Computed values

At the DFT-PBEsol level, the (11-20) surface of AgInSe2 (space group P3m1) (4.3 Å film) shows an E_vac − E_CBM of 3.9 eV. According to DFT-PBE, CdSnSb2(11-20) surface (space group R3m) (film thickness 9.4 Å) has an E_vac − E_CBM of 4.4 eV. According to DFT-PBEsol, Mg3ZnCd2S3Se3 (space group P31m) has an εs of 9. At the DFT (LDA) level, NbMoN2 (space group P-6m2) shows a calculated band-gap energy of 0.0 eV. At the DFT-PBEsol level, CaPb (space group P4/mmm) shows a density of states N(E) averaged over approximately EF ± 0.4 eV of 0.449 states/eV per atom, a ħω_p (directional average) of 6.252 eV, an in-plane Drude plasma frequency of 7.237 eV, an unscreened plasma frequency along c of 3.536 eV, an orientation-averaged ρλ product of 14.15 10⁻¹⁶ Ω m² and a basal-plane ρλ of 11.07 10⁻¹⁶ Ω m². At the DFT (LDA) level, alpha-tin monoxide shows a density of states N(E) averaged over approximately EF ± 0.2 eV of 0.052 states/eV per atom. According to DFT (LDA), InGaBi2 (space group P-4m2) (remark: doubtful: the k-mesh, or the interpolation on it, may be too coarse) has a density of states N(E) averaged over approximately EF ± 0.2 eV of 0.283 states/eV per atom. According to HSE06@PBE, beta-NaFeO2-type zinc germanium nitride has a calculated band-gap energy of 3.4 eV. Experiment gives it a band gap of 3.2 eV (powder, diffuse reflectance at room temperature). At the SevenNet-0 (machine-learned potential) level, Sr2HfTiO6(1 0 0) surface (space group I4/m) (film thickness 5.6 Å) shows a surface energy γ of 0.8 J/m². According to DFT-PBEsol, AlPb (space group C2/m) has a cell length a of 11.20 Å, a b lattice parameter of 3.333 Å, a cell length c of 5.437 Å, a calculated density of 8.154 g/cc, an average nearest-neighbour interatomic distance of 2.978 Å and a lattice angle β of the conventional cell of 110.0 °. According to DFT (LDA), a slab model of the (110) surface of Sn (tin) (ca. 10 Å thick, outermost tin exchanged for indium) has a density of states N(E) averaged over approximately EF ± 0.2 eV of 0.546 states/eV per atom. At the r2SCAN+rVV10 level, a freestanding sheet of rhombohedral boron nitride (1-layer slab) shows an E_vac − E_CBM of 0.9 eV. In the lab, BN (cubic, F-43m) shows an electron affinity of -0.3 eV. At the DFT-PBEsol level, NaLiGeTeO6 (space group R3) shows an εs of 9. At the vdW-DF-cx level, the point defect Bi_Hf in ZrHfO4 (space group I-4m2) (on 1 of 5 sublattice sites) shows a cell spin magnetic moment of 1 μ_B and a highest spin magnetic moment among all atomic sites of 0.164 μ_B. According to DFT (LDA), the neutral point defect V_W in NbWS4 (space group P-6m2) (24-atom host supercell, chemical potentials taken from the elemental phases) (remark: doubtful: it includes the strain energy of another functional's geometry) has an E_form of 6.4 eV. According to DFT-PBEsol, PtNiSi2(1 0 0) surface (space group Pmn2_1) (film thickness 3.5 Å) has a density of states N(E) averaged over approximately EF ± 0.2 eV of 0.679 states/eV per atom. At the DFT-PBEsol level, CoPdGeSi(1 0 0) surface (space group P2_1) (film thickness 4.7 Å) shows a surface energy γ of 1.1 J/m². According to HSE06@PBE, a sheet of 2H-MoTe2 (space group P63/mmc) (1 layer) has an E_vac − E_CBM of 3.4 eV. When MoTe2 (P63/mmc) is measured, the electron affinity is 4.14 eV (film, 5.6 nm, UPS valence edge combined with the Tauc gap). At the DFT-PBE level, BaSrF4(1 0 0) surface (space group Pmn2_1) (film thickness 6.0 Å) shows an ionization potential of 7.2 eV. According to DFT-PBE, the neutral point defect V_Ge in GeSi2N4 (space group P2_1/m) (28-atom host supercell, chemical potentials taken from the elemental phases) (remark: doubtful: it includes the strain energy of another functional's geometry) has an E_form of 8.9 eV. According to DFT-PBEsol, RuRh5 (space group C2/m) has a cell length a of 11.65 Å, a b lattice parameter of 2.671 Å, a cell length c of 5.345 Å, a calculated density of 12.62 g/cc, an average nearest-neighbour interatomic distance of 2.650 Å and a lattice angle β of the conventional cell of 103.2 °. At the DFT-PBE level, VSi(0 1 0) surface (space group Amm2) (film thickness 6.0 Å) shows a calculated band-gap energy of 0.0 eV. According to DFT-PBEsol, the neutral point defect V_Te (site 3 of 4) in BiSbSeTe2 (space group P1) (calculated in a cell of 30 atoms) has a mean outward NN displacement Δr around the defect of -0.083 Å and a max. displacement of host atoms of 0.327 Å. According to PBE0@PBE, the neutral point defect S_Se (site 4 of 5) in W4MoS5Se5 (space group Cm) (calculated in a cell of 30 atoms) (remark: doubtful: the step to a band edge, which was taken from another method's bands, may not hold here) has a calculated max. energy gap near EF of 2.020 eV and a calculated energy gap between occupied and unoccupied states of 2.020 eV.